DFT-r2SCAN gives Ti2Au2C (P-3m1) an E_form of -0.64 eV atom⁻¹.

DFT-r2SCAN predicts that tetragonal YIr₄B₄ (P4₂/n) has a magnetization M of 0.00 μ_B/atom.

a learned potential, which relaxed it where DFT didn't predicts that tetragonal Zr₃AuO (P4/nmm) has a relaxed volume (MLIP only) of 17.07 A^3/atom, a MLIP formation energy of the MLIP-relaxed structure of -1.367 eV atom⁻¹ and an energy relative to competing phases after MLIP-only relaxation of 96 meV atom⁻¹.

RPBE predicts that cubic Re₃As₇ (Im3̄m) (compare: mixture) has a V_RPBE of 17.59 A^3/atom and a formation energy computed using the RPBE functional of 0.021 eV atom⁻¹. Measurements on it find a volume of 16.55 Å³/atom (diffraction) and a formation enthalpy of -95.395 kJ/mol (single crystal, 298.15 K).

Our DFT code (r2SCAN) predicts that 4H-SiC, doped with 10^20.7 cm⁻³ Al, grown at 1600 °C with anion share 0.7 has a log10 hole carrier concentration (cm-3) of 20.70 and a chemical potential excess over saturation of 0.578 eV.

DFT-r2SCAN gives cubic Ac₂Sn₂O₇ (Fd3̄m) an atomic volume of 14.8 A^3/atom.

DFT-r2SCAN predicts that orthorhombic LaOS (Cmce) has an E_form of -2.90 eV atom⁻¹.

DD-r2SCANH with spin-orbit coupling gives 2H-WS2 (P63/mmc) a bandgap difference (lowest direct − fundamental, DD-r2SCANH) of 0.56 eV.

DFT-r2SCAN gives cubic LiTa₃N₄ (Pm3̄m) an atomic volume of 10.1 A^3/atom.

DFT-PBE predicts that the (101̄0) hexagonal BaAlSi surface (P6̄m2) has a surface formation energy of 0.81 J/m^2.

r2SCAN+U, at the ground state's structure predicts that Sr6Mg7H26 (C2/m) has an estimated energy gap from the Eu²⁺ 5d level to the bottom of the conduction band of 0.66 eV.

DFT-PBEsol predicts that a H interstitial defect (Hᵢ) in tetragonal TmNi₂Ge₂ (I4/mmm) (remark: 4f moments left out) has a H binding energy (one added atom) of -0.17 eV, a relaxation volume of one H interstitial of 2.4 Å3 and a change in the cell's net magnetic moment due to a single hydrogen interstitial of 0.00 μB.

DFT-r2SCAN predicts that trigonal KAlPH (P3m1) has an E_form of -0.62 eV atom⁻¹.

VASP (PBE, half hole) predicts that the F-Si-CH₂-Si(O)-NH₂ dimer configuration with an applied strain of −1% has an O 1s CLS of -1.48 eV, a N 1s CLS of 0.17 eV, a Si 2p XPS shift of the left-hand atom of 1.46 eV and a Si 2p XPS shift of the right-hand atom of 1.31 eV.

r2SCAN+rVV10 gives ThCr2Si2-type BaPd₂As₂ a theoretical density of 7.94 g cm⁻³, an E_compound − E_competing phases of 25 meV atom⁻¹, an energy of cohesion of 4.29 eV atom⁻¹ and a total DOS at the Fermi energy of 0.42 per eV per atom.

DFT-r2SCAN gives B19 WIr an E_form of -0.30 eV atom⁻¹.

DFT-r2SCAN gives orthorhombic V₃AsN (Cmcm) an atomic volume of 12.1 A^3/atom.

DFT-r2SCAN gives Al in Si(001) at +2% strain under I at Δμ = −0.4 eV a surface-clearing potential of -1.16 eV, an average of the surface stress of -0.432 N/m and a distance in Δμ to the closest phase boundary of 0.63 eV.

DFT-r2SCAN gives Nb30Al6Sn18O (P-62m) (no spin) a theoretical density of 8.33 g cm⁻³, an energy of cohesion of 5.27 eV atom⁻¹ and a total DOS at the Fermi energy of 0.402 per eV per atom.

DFT-HSE06 gives tetragonal ThSnSb₃ (P4/nmm) a theoretical Eg of 0.00 eV.

DFT-PBE gives Ag-on-Ag(100) growth (strain −2%, substrate temperature 260 K, deposition rate 0.5 ML/s) a terrace diffusion barrier of 0.412 eV and a step-descent barrier of 0.512 eV.

DD-r2SCANH with spin-orbit coupling gives trigonal ordered Ga₀.₂₅Al₀.₇₅As (P3m1) a bandgap difference (lowest direct − fundamental, DD-r2SCANH) of 0.00 eV.

DFT-PBE predicts that the (101) tetragonal Th₂Hg surface (I4/mcm) has a surface formation energy of 1.05 J/m^2.

DFT-HSE06 predicts that RbI2 (P21/c) has a theoretical Eg of 2.34 eV.

DFT-r2SCAN gives monoclinic KLiZnO₂ (C2/m) a magnetization M of 0.00 μ_B/atom.

the study of a defect (r2SCAN, against HSE06's band edges) predicts that a H interstitial defect (Hᵢ) in orthorhombic silver(I) selenate (Fddd) has an E_f(defect) at EF = (EV + EC)/2 for the most favorable chemical potentials of 0.93 eV.

RPBE with the computational hydrogen electrode predicts that a slab of Rh₃Ag on Ru(0001) with an interlayer of iridium (strained by +2%) has an ORR overpotential of 1.26 V.

r2SCAN+rVV10 gives trigonal barium metavanadate (P3̄1m) a theoretical density of 4.61 g cm⁻³, an E_compound − E_competing phases of 75 meV atom⁻¹ and an energy of cohesion of 6.04 eV atom⁻¹.

DFT-PBE predicts that NiPdAl2 (Fm-3m) has a magnetization M of 0.00 μ_B/atom.

the study of a defect (r2SCAN+rVV10, against HSE06's band edges) predicts that a H interstitial defect (Hᵢ) in rhombohedral Tl₂AgI₃ (R3̄) has an E_f(defect) at EF = (EV + EC)/2 for the most favorable chemical potentials of 2.09 eV.

DFT-r2SCAN predicts that cubic La₂NiAl (Pm3̄m) has an atomic volume of 25.0 A^3/atom.

DFT-r2SCAN gives a H interstitial defect (Hᵢ) in orthorhombic LaNi₄In (Cmmm) a H binding energy (one added atom) of 0.32 eV, a relaxation volume of one H interstitial of 3.8 Å3 and a change in the cell's net magnetic moment due to a single hydrogen interstitial of 0.00 μB.